Computed values

| Crystal | Space group | Case | Method | Remark | Result | lab value |
|---|---|---|---|---|---|---|
| Mg4O8SnTi | P-1 | - | r2SCAN | - | ΔEf -2.78 eV atom⁻¹ | - |
| Se5Sn4Te3Zn4 | Cmm2 | Cmm2 ordered phase, 42% dissimilar pairs | r²SCAN+rVV10 | - | density of electronic states g(E) within roughly 0.4 eV on either side of the Fermi level 0.109 states/eV per atom | - |
| O2SnZn | P21/m | pressurized to 10 GPa | MACE-MPA-0+D3(BJ) (machine-learned potential) | - | cell volume per atom 13.0 Å3/atom | - |
| BiIn2 | Fm-3m | - | vdW-DF-cx | doubtful: differences from other cells or methods may come from unequal k-meshes, smearings or other settings | softest optical mode frequency at q = 0 (negative if unstable) 74.63 1/cm | - |
| Hg3S4Te2Zn3 | P3m1 | - | PET-OMat-S (machine-learned potential) | - | G_VRH 14.61 GPa; Young's modulus (Voigt–Reuss–Hill average) 39.67 GPa; C11 61.09 GPa; C12 34.58 GPa; C13 34.27 GPa; C33 97.18 GPa | - |
| MnRbS2 | I-4m2 | - | PBEsol | not the ground state | cell volume per atom 23.5 Å3/atom | - |
| Ag2Se2SnTe | Cmc21 | pressurized to 0.5 GPa | MACE-MPA-0 (machine-learned potential) | - | cell volume per atom 30.1 Å3/atom | - |
| Hf2NiPtSi2 | R3m | - | LAK | - | me* 0.89 m0 | - |
| Cu4MgZr | F-43m | - | HSE06 | - | K0 112 GPa | - |
| GaLaO3 | Imma | - | r2SCAN | - | K0 185 GPa | GaLaO3 (Pnma): bulk modulus = 165 GPa (second-order Birch-Murnaghan fit to published V-P data) |
| CdHgSe3TeZn2 | Cc | - | r2SCAN | - | cell volume per atom 27.3 Å3/atom | - |
| Ge4MoTaV4Zr2 | I4mm | at the lattice parameters of Zr2Ti4TaMoGe4 | N12 | - | density of electronic states g(E) within roughly 0.4 eV on either side of the Fermi level 0.614 states/eV per atom | - |
| Fe4GaGeNi2 | P-4m2 | - | r2SCAN | - | ΔEf -0.17 eV atom⁻¹ | - |
| Y2TaNbO8 | P2 | - | SevenNet-0 (machine-learned potential) | - | K0 128 GPa | - |
| Fe2Sn3V | Cmmm | - | TM | - | total magnetic moment per atom 0.83 μB/atom | - |
| Co4Ni2Pd5Pt | P1 | P1 ordered phase, 35% dissimilar pairs | HSE06 | doubtful: the cells may be in different spin or electronic states, so their differences needn't come from the stated change | density of electronic states g(E) within roughly 0.4 eV on either side of the Fermi level 0.315 states/eV per atom; spin polarization near the Fermi level -24.99 %; largest local spin magnetic moment μ_spin 2.362 μ_B | - |
| C2Hf3NbSi2 | P3m1 | uniaxial [1-100] strain of +3% | r2SCAN | - | unit-cell parameter a 3.312 Å; lattice constant c 13.03 Å; ρ 9.699 g/cc; mean nearest-neighbour (NN) spacing 2.373 Å; minimum first-shell distance around Si 2.689 Å; maximum distance from Si to its first-shell neighbors 2.790 Å | - |
| Pb6STe5 | C2/m | biaxially strained by +1% in the (010) plane | GLLB-SC | doubtful | hole effective mass (harmonic mean over directions) 0.188 m0 | - |
| monteponite (CdO) | - | - | rev-vdW-DF2 | - | density of electronic states g(E) within roughly 0.4 eV on either side of the Fermi level 0.313 states/eV per atom; highest zone-center phonon frequency of the computed cell 403.5 1/cm | - |
| Hf3Si2Te2Zr | P3m1 | - | LDA (VWN) | - | calculated energy band gap 0.00 eV | - |
| Mo3Ti4 | Cm | pressurized to 5 GPa | LDA | - | density of electronic states g(E) within roughly 0.2 eV on either side of the Fermi level 1.164 states/eV per atom | - |
| O2Si | P21 | shear strain of +1.5% between the [100] and [010] directions | PBEsol | - | me* 0.55 m0 | O2Si (amorphous): electron mass = 0.5 m_e (film, tunnelling effective mass, thermally grown thin oxide, Fowler-Nordheim tunnelling) |
| C10H24Cu2N4O8 | P-1 | - | TPSS | not the ground state | total magnetic moment per atom 0.00 μB/atom | - |
| BaHgAsF | P4/nmm | at 1.5 GPa | PBEsol | - | cell volume per atom 22.1 Å3/atom | - |